Computed values

Cd4S2SeTe(010) surface (Cm) (8.6 Å thick film) was studied in r2SCAN meta-GGA, where its VBM depth below vacuum equals 6.0 eV.
Experimentally, Mg0.25Zn0.75Te (alloy, F-43m) has a band gap of 2.4 eV (UV-vis-NIR transmittance). Within GGA-PBE, ordered Mg0.25Zn0.75Te (P63mc) is found to have a calculated energy gap of 1.3 eV.
Within GGA-PBEsol, WTiN2 (P-3m1) is found to have an E_form of -1.1 eV atom⁻¹.
Within DFT-LDA, In2AlP2As(11-20) surface (P3m1) (8.3 Å thick film) is found to have an electron affinity (EA) of 4.0 eV.
Within GGA-PBEsol, BeZn3S3Se (R3m) is found to have an orientationally averaged effective hole mass (harmonic average) of 0.375 m_e, a Voigt–Reuss–Hill shear modulus of 35.79 GPa, a Hill Young's modulus EH of 93.21 GPa, an elastic tensor component C11 of 129.7 GPa and an elastic tensor component C12 of 53.13 GPa.
Ti4PdPtNi2Si4 (Pm) was studied in revTPSS, where its density of states within about 0.4 eV of the Fermi energy equals 0.492 states/eV per atom.
Experiment gives GaSe (P-6m2) an ionisation energy of 5.4 eV (ultraviolet photoemission in ultrahigh vacuum). A nanosheet of δ-gallium monoselenide (2-layer slab) was studied in DFT-LDA, where its VBM depth below vacuum equals 5.5 eV.
La2AgCuSe4 (Pma2) was studied in GGA-PBEsol, where its cell volume per atom equals 23 Å³/atom.
Within PW91, Zr3TaTe8 (P2/m) is found to have a density of states within about 0.4 eV of the Fermi energy of 0.432 states/eV per atom.
The (110) surface of B2 NiAl (Pm-3m) (8.1 Å film) was studied in GGA-PBE, where its density of states within about 0.2 eV of the Fermi energy equals 0.498 states/eV per atom.
Mg3Cd2Be2ZnS8 (P2) was studied in PET-OMat-S (machine-learned potential), where its E_form equals -1.0 eV atom⁻¹.
Within r2SCAN+D3(BJ), a nanosheet of 1T-hafnium(IV) selenide (3-layer slab) is found to have an electron affinity (EA) of 5.0 eV.
lutetium nickel borocarbide(100) surface (I4/mmm) (5.2 Å thick film) was studied in GGA-PBE, where its work function equals 4.2 eV.
ordered Ta0.5Nb0.5C (P-6m2) was studied in GGA-PBEsol, where its density of states within about 0.2 eV of the Fermi energy equals 0.810 states/eV per atom, its average Fermi velocity equals 3.403 10⁵ m/s, its Voigt–Reuss–Hill shear modulus equals 127.1 GPa, its Hill Young's modulus EH equals 334.3 GPa, its elastic tensor component C11 equals 508.9 GPa and its elastic tensor component C12 equals 188.1 GPa.
Within GGA-PBE, the (100) surface of Pt2Ni3 (C2/m) (3.7 Å film) is found to have a mean NN distance of 2.532 Å, a distance between the top and bottom atomic planes of the slab of 2.760 Å and a minimum interatomic distance of 2.520 Å.
anti-NiAs-type niobium(III) nitride(11-20) surface (7.5 Å thick film) was studied in r2SCAN+D3(BJ), where its density of states within about 0.2 eV of the Fermi energy equals 0.378 states/eV per atom.